{"compound": "rhombohedral PbSrCe₂O₆", "space_group": "R3", "system": "-3% equibiaxial strain in (112̄0)", "method": "DFT-PBEsol", "atomic volume [Å³ per atom]": 15.6}
{"compound": "β-GeBr₄", "method": "MACE-MPA-0+D3(BJ) (machine-learned potential)", "atomic volume [Å³ per atom]": 35.6, "experiment": "volume = 34.68 Å³/atom (93 K, diffraction)"}
{"compound": "Sn3Ge3Si4", "space_group": "Imm2", "system": "+1.5% biaxial strain in the (001) plane", "method": "DFT-PBE", "atomic volume [Å³ per atom]": 26.2}
{"compound": "monoclinic VHfO₄", "space_group": "P2₁/c", "method": "MACE-MPA-0 (machine-learned potential)", "atomic volume [Å³ per atom]": 11.6}
{"compound": "cubic Ta₂Zr", "space_group": "Fd3̄m", "method": "DFT (r2SCAN)", "atomic volume [Å³ per atom]": 20.2}
{"compound": "cubic InB₃N₄", "space_group": "P4̄3m", "method": "DFT-PBEsol", "atomic volume [Å³ per atom]": 8.0}
{"compound": "orthorhombic Ni₃CoHf₂Si₄", "space_group": "C222", "system": "+0.75% equibiaxial strain in (001)", "method": "DFT-PBE", "atomic volume [Å³ per atom]": 13.7}
{"compound": "rhombohedral Fe₄NiMgO₈", "space_group": "R3m", "method": "DFT (r2SCAN)", "atomic volume [Å³ per atom]": 10.7}
{"compound": "tetragonal TiHfO₄", "space_group": "P4̄m2", "system": "P = 12 GPa", "method": "DFT-PBEsol", "atomic volume [Å³ per atom]": 9.7}
{"compound": "MgCdGe2O4", "space_group": "P4mm", "method": "rev-vdW-DF2", "atomic volume [Å³ per atom]": 15.0}
{"compound": "ilmenite-type MnSnO₃", "system": "P = 7.5 GPa", "method": "DFT-PBEsol", "atomic volume [Å³ per atom]": 11.4, "experiment": "MnSnO3 (R-3) at ambient pressure: volume = 12.02 Å³/atom (diffraction)"}
{"compound": "Ga5P2As2Sb", "space_group": "R3m", "system": "+3% biaxial strain in the (0001) plane", "method": "PET-OMAD-S (machine-learned potential)", "atomic volume [Å³ per atom]": 23.7}
{"compound": "diamond cubic Si", "space_group": "Fd3̄m", "method": "WC", "atomic volume [Å³ per atom]": 20.1, "experiment": "volume = 20.02 Å³/atom (diffraction)"}
{"compound": "zincblende GaSb", "space_group": "F4̄3m", "method": "MACE-MPA-0+D3(BJ) (machine-learned potential)", "atomic volume [Å³ per atom]": 28.7}
{"compound": "TbY2O4Cl", "space_group": "P4/mmm", "method": "SevenNet-0 (machine-learned potential)", "atomic volume [Å³ per atom]": 17.3}
{"compound": "orthorhombic CoPdB₂", "space_group": "Pmn2₁", "method": "DFT-PBE", "atomic volume [Å³ per atom]": 9.2}
{"compound": "trigonal GeSi₅", "space_group": "P3m1", "method": "DFT-PBEsol", "atomic volume [Å³ per atom]": 20.6}
{"compound": "tetragonal ScMg₂PO₂", "space_group": "I4/mmm", "system": "P = 4 GPa", "method": "PET-OMAD-S (machine-learned potential)", "atomic volume [Å³ per atom]": 13.0}
{"compound": "HgSiN2", "space_group": "P-6m2", "method": "DFT (LDA)", "atomic volume [Å³ per atom]": 13.6}
{"compound": "MgZn3SnO6", "space_group": "R3m", "system": "+0.5% uniaxial strain along [1-100]", "method": "DFT-PBE", "atomic volume [Å³ per atom]": 12.3}
{"compound": "tetragonal SnGe₂Te₃", "space_group": "P4/mmm", "method": "PET-OMat-S (machine-learned potential)", "atomic volume [Å³ per atom]": 29.1}
{"compound": "AlB5N6", "space_group": "Cm", "system": "at 4 GPa", "method": "GFN1-xTB (tight binding)", "atomic volume [Å³ per atom]": 6.7}
{"compound": "rhombohedral Na₃H₆VO₇", "space_group": "R3", "method": "MACE-MPA-0 (machine-learned potential)", "atomic volume [Å³ per atom]": 10.0}
{"compound": "monoclinic MoTi", "space_group": "C2/m", "system": "under uniaxial strain of +0.75% in the [001] direction", "method": "PET-OMat-S (machine-learned potential)", "atomic volume [Å³ per atom]": 16.2}
{"compound": "perovskite MnTlF₃", "system": "under uniaxial strain of +0.75% in the [001] direction", "method": "PET-OMat-S (machine-learned potential)", "atomic volume [Å³ per atom]": 16.1}
{"compound": "trigonal NiFe₂", "space_group": "P3̄m1", "method": "EAM (force field)", "atomic volume [Å³ per atom]": 11.4}
{"compound": "trigonal ZnCdSeTe", "space_group": "P3m1", "method": "PBE+D3(BJ)", "atomic volume [Å³ per atom]": 28.5}
{"compound": "orthorhombic Sn₄Ta₃Zr₃", "space_group": "Amm2", "method": "PET-OMat-S (machine-learned potential)", "atomic volume [Å³ per atom]": 21.3}
{"compound": "WSi3O8", "space_group": "C2", "method": "DFT-PBE", "remark": "doubtful: a missing or small moment may come from starting with too little spin, or none", "atomic volume [Å³ per atom]": 15.5}
{"compound": "monoclinic Ti₂NbTa₃C₆", "space_group": "C2", "system": "P = 20 GPa", "method": "optB88-vdW", "atomic volume [Å³ per atom]": 10.3}
{"compound": "LaScTa2O8", "space_group": "Cm", "method": "DFT (r2SCAN)", "atomic volume [Å³ per atom]": 13.4}
{"compound": "orthorhombic AuHO", "space_group": "Aem2", "system": "-0.8% equibiaxial strain in (100)", "method": "PBE+D3(BJ)", "atomic volume [Å³ per atom]": 12.5}